Simulation summary

As measured, ZrTiO4 (alloy, Pbcn) has a Young's modulus of 161 GPa (impulse excitation on ceramics of several porosities).
Q: What does r²SCAN give for ZrTiO4 (zirconium titanate) [C2/m]?
A: The G is 50 GPa and the Young's modulus is 136 GPa.

Q: What does r²SCAN give for Ca2CuZnSn2 [P3m1]?
A: The G is 35 GPa and the Young's modulus is 86 GPa.

Q: What does r2SCAN+U give for Pr2NiO4 [P42/ncm]?
A: The G is 50 GPa and the Young's modulus is 135 GPa.

When NiSi (Pnma) is measured, the Young's modulus is 132 GPa (average for polycrystalline thin film).
Task: estimate the r²SCAN result for NiSi (nickel monosilicide) [P6/mmm].
Answer: G 90 GPa and Young's modulus 232 GPa

Q: What does r²SCAN give for L12 Pt3Sn [Pm-3m]?
A: The G is 64 GPa and the Young's modulus is 176 GPa.

Task: estimate the r2SCAN+U result for CoI2O9 [P-3c1].
Answer: G 103 GPa and Young's modulus 237 GPa

Q: What does r2SCAN+U give for FeMoO3 [Pnma]?
A: The G is 51 GPa and the Young's modulus is 138 GPa.

Task: estimate the r²SCAN result for Fe6GaAl5 [Cmmm].
Answer: G 80 GPa and Young's modulus 202 GPa

Q: What does r²SCAN give for Ti7Si [Im-3m]?
A: The G is 45 GPa and the Young's modulus is 119 GPa.

Q: What does r²SCAN give for Co4Ga [R-3m]?
A: The G is 86 GPa and the Young's modulus is 223 GPa.

Q: What does r²SCAN give for Mn5Ir3Pd4 [P4/mmm]?
A: The G is 83 GPa and the Young's modulus is 216 GPa.

Q: What does r²SCAN give for MgSc2ON2 [P21/m]?
A: The G is 133 GPa and the Young's modulus is 321 GPa.